Crystal & Space group & System & Functional & Remark & Result & lab value \\
\hline
MoO(PO$_4$) & Cc & - & r²SCAN+DMFT at 600 K & - & relative contribution of one type of magnetic ion to the states at the poorer band edge (DMFT) 76 % & - \\
iron cobalt germanide (FeCo$_3$Ge) & R$\bar{3}$m & - & DFT (r2SCAN) & - & magnetic moment per atom 1.45 μB/atom & - \\
half-Heusler MgCuSb & - & - & r²SCAN+rVV10 & - & bulk elastic modulus 78 GPa & - \\
strontium cadmium phosphide (SrCd$_2$P$_2$) & P$\bar{3}$m1 & - & DFT (r2SCAN) & - & shear modulus of elasticity 37 GPa; Young's modulus 92 GPa & - \\
manganese aluminum chromium sulfide (Mn$_2$AlCr$_3$S$_8$) & R$\bar{3}$m & - & spin-polarised G0W0@HSE06 (with r²SCAN+U's spin-orbit coupling added) & - & energy separation between spin-up and spin-down conduction band minima from one-shot GW on HSE06 with spin-orbit interaction 0.00 eV; fundamental gap from one-shot GW on top of HSE06 including spin–orbit effects 2.85 eV; E(lowest empty d) − E$_{CBM}$ (G₀W₀/HSE06 + SOC) 0.00 eV & - \\
MgGeAsP & I2$_1$2$_1$2$_1$ & - & r²SCAN+rVV10 & - & magnetic moment per atom 0.00 μB/atom & - \\
Ca3BN3 & P4/mmm & - & DFT (r2SCAN) & - & average volume per atom 14.6 Å^3/atom & volume = 14.78 Å³/atom (diffraction) \\
calcium gadolinium oxide (CaGd$_4$O$_7$) & P$\bar{1}$ & - & DFT (r2SCAN) & - & average volume per atom 14.9 Å^3/atom & - \\
Zr$_5$Sn$_3$ intermetallic & P6$_3$/mcm & (0001)-oriented surface & DFT-PBEsol & - & E$_{vac}$ − E$_F$ 3.39 eV & - \\
Zr2N2S & P-3m1 & (01-12) surface & DFT (r2SCAN) & - & surface energy 1.17 J m-2 & - \\
Ti$_4$GeC$_2$ & Cmcm & - & DFT (r2SCAN) & - & enthalpy of formation -0.88 eV atom⁻¹ & - \\
GaSbTe & Pnma & (001) surface & r²SCAN+rVV10 & - & E$_{vac}$ − E$_{VBM}$ 5.17 eV & - \\
Rb$_2$Al$_2$O(OH)$_6$ & Aea2 & - & the RPA on the volume (on r²SCAN's orbitals) & - & equilibrium volume V$_0$ within the random phase approximation (RPA) 11.99 Å^3/atom & - \\
Cd$_4$TeSe$_3$ & Pmm2 & gap: HSE06, wavelength: 589, thickness: 500 & r²SCAN with independent particles and HSE06's gap & - & polarization anisotropy of the absorption onset 0.17 eV; absorption coefficient at 589 nm 5.35 per μm; maximum theoretical power conversion efficiency (PCE) of a solar absorber layer 500 nm thick 29.0 %; high-frequency dielectric constant ε$_∞$ in the independent-particle approximation 6.49 & - \\
nickel rhodium sulfide (NiRh$_2$S$_4$) & C2/m & - & DFT (r2SCAN) & - & shear modulus of elasticity 48 GPa; Young's modulus 123 GPa & - \\
Mo$_6$Co$_7$ μ phase & - & - & DFT (r2SCAN) & - & enthalpy of formation 0.08 eV atom⁻¹ & - \\
Hf3Ge2 & P4/mbm & - & DFT (r2SCAN) & - & shear modulus of elasticity 93 GPa; Young's modulus 230 GPa & - \\
AsSe2 & C2 & - & DFT (r2SCAN) & - & crystal density 4.46 g/cm³; energy above the lowest-energy combination of other phases 13 meV per atom; cohesive energy per atom 2.75 eV atom⁻¹ & - \\
ε-iron monosilicide(2 1 0) & - & - & DFT (r2SCAN) & - & surface energy 2.30 J m-2 & - \\
niobium nickel antimonide (NbNi$_{15}$Sb$_4$) & C2/m & - & DFT (r2SCAN) & - & average volume per atom 12.4 Å^3/atom & - \\
NiPt4 & I4/m & (231) surface & DFT (r2SCAN) & - & surface energy 1.85 J m-2 & - \\
SrCo$_2$GeN(1 1 0) & Cmcm & - & DFT (r2SCAN) & - & surface energy 1.27 J m-2 & - \\
barium manganese fluoride (Ba$_2$MnF$_6$) & P$\bar{3}$m1 & - & r²SCAN+U & - & theoretical E$_g$ 4.94 eV & - \\
Co$_{25}$Al$_4$ intermetallic & I$\bar{4}$3m & (1 0 0)-oriented surface & DFT (r2SCAN) & - & E$_{vac}$ − E$_F$ 4.57 eV & - \\
Y3Ni2Si2 & Immm & - & DFT (r2SCAN) & - & shear modulus of elasticity 48 GPa; Young's modulus 124 GPa & - \\
AgGaTe$_2$ (silver gallium ditelluride) & I$\bar{4}$2d & - & HSE06+D3 & - & bulk modulus K at the HSE06 level 53 GPa; modulus of rigidity from HSE06 18 GPa; elastic modulus E at the HSE06 level 48 GPa; Debye sound velocity v$_D$ 1.922 km/s; G$_{min}$ 10.6 GPa & bulk modulus = 35.7 GPa (chalcopyrite) \\
NbFe intermetallic & R$\bar{3}$m & - & DFT (r2SCAN) & - & average volume per atom 14.8 Å^3/atom & - \\
potassium samarium oxide (KSmO$_2$) & R$\bar{3}$m & - & hybrid DFT (HSE06) & 4f levels left out & theoretical E$_g$ 5.28 eV & - \\
V3Ga2C & P4132 & - & DFT (r2SCAN) & - & shear modulus of elasticity 125 GPa; Young's modulus 311 GPa & - \\
HfN (hafnium(III) nitride) & P6$_3$/mmc & - & DFT (r2SCAN) & - & crystal density 13.75 g/cm³; cohesive energy per atom 7.49 eV atom⁻¹; density of states at the Fermi level 0.099 per eV per atom & HfN (Fm-3m): density = 13.7 g/cm³, cohesive energy = 371 kcal/mol, or 8.04 eV per atom \\
magnesium vanadium fluoride (Mg$_2$VF$_6$) & P4$_2$/mnm & - & r²SCAN+U & - & theoretical E$_g$ 2.87 eV & - \\
tin selenide (Sn$_3$Se$_4$) & R$\bar{3}$m & - & r²SCAN+rVV10 & - & crystal density 6.03 g/cm³; energy above the lowest-energy combination of other phases 39 meV per atom; cohesive energy per atom 3.45 eV atom⁻¹; density of states at the Fermi level 0.35 per eV per atom & - \\